Formula, Symmetry, System, Functional, Remark, Result, experiment
cubic Co7Ag, Fm-3m, -, hybrid DFT (HSE06), -, "near-Fermi-level density of states (DOS, window half-width ≈ 0.2 eV) 0.309 states/eV per atom; spin polarisation of the electronic states near the Fermi level -22.89 %; maximum local spin moment 2.186 μ_B", -
orthorhombic Zr2PdSi2, Immm, -, PET-OMat-S (machine-learned potential), -, formation energy -0.95 eV/atom, -
tetragonal Ag2ZnPbTe4, I-42m, at 3 GPa, MACE-MPA-0 (machine-learned potential), -, lowest Γ-point phonon frequency excluding acoustic modes (imaginary reported as negative) 16.03 cm⁻¹, -
triclinic Ba2LaRuO6, P-1, at 16 GPa, AM05, not the ground state, maximum local spin moment 1.846 μ_B, "Ba2LaRuO6 (P-1) at ambient pressure: ordered moment = 1.96 μB (powder, for Ru, neutron diffraction)"
hexagonal RuCu3, P-6m2, -, MACE-MPA-0 (machine-learned potential), -, lowest Γ-point phonon frequency excluding acoustic modes (imaginary reported as negative) 78.89 cm⁻¹, -
tetragonal TiAu4, I4/m, +0.75% uniaxial strain along [100], EAM (force field), -, strain energy 0.138 meV/atom; stress along the uniaxial loading direction (positive for tension) 0.342 GPa, -
ZrTa2Rh9, P-3m1, -, hybrid DFT (HSE06), without LO-TO splitting, highest-frequency Γ mode without LO–TO splitting 263 cm⁻¹, -
orthorhombic Au5Tl, Cmmm, -, hybrid DFT (HSE06), -, lowest Γ-point phonon frequency excluding acoustic modes (imaginary reported as negative) 41.68 cm⁻¹, -
orthorhombic CaGa2Se2Te2, Cccm, -, DFT (r2SCAN), -, D_calc 4.867 g/cm^3; average nearest-neighbor distance ⟨dNN⟩ 2.603 Å; lattice parameter a 6.557 Å; lattice parameter b 10.91 Å; unit-cell edge length c 11.30 Å; Ca-site bond length averaged over the 8 nearest neighbours 3.295 Å, -
orthorhombic In4NAs3, Amm2, -2.25% biaxial strain in the (001) plane, hybrid DFT (HSE06), without LO-TO splitting, highest-frequency Γ mode without LO–TO splitting 452 cm⁻¹, -
rhombohedral ZrTa3O6, R-3, -, DFT (PBEsol), -, elastic tensor component C33 232.2 GPa; elastic tensor component C44 83.28 GPa; max. Γ phonon freq. (computed cell) 764.0 cm⁻¹; ν (Hill average) 0.307; vL (polycrystal) 5.144 km/s; shear sound speed (polycrystalline) 2.713 km/s, -
rock-salt yttrium mononitride, -, -, DFT (PBEsol), -, volume per atom 14.3 Å³/atom, volume = 14.65 Å³/atom (diffraction)
tetragonal Ti2Rh, I4/mmm, -1.2% biaxial strain in the (001) plane, DFT (r2SCAN), -, lowest Γ-point phonon frequency excluding acoustic modes (imaginary reported as negative) 178.2 cm⁻¹, -
rhombohedral InGa3PAs3, R3m, +2% uniaxial strain along [1-100], r2SCANh, -, computed Eg 0.87 eV, -
orthorhombic Rb2PtS2, Immm, -, DFT (PBEsol), -, lowest Γ-point phonon frequency excluding acoustic modes (imaginary reported as negative) 59.40 cm⁻¹; mean electronic dielectric constant ε∞ 5.550; long-wavelength index of refraction (isotropic average) 2.356, -
stannite Cu2HgSiTe4, I-42m, -, vdW-DF-cx, -, formation energy 0.01 eV/atom, -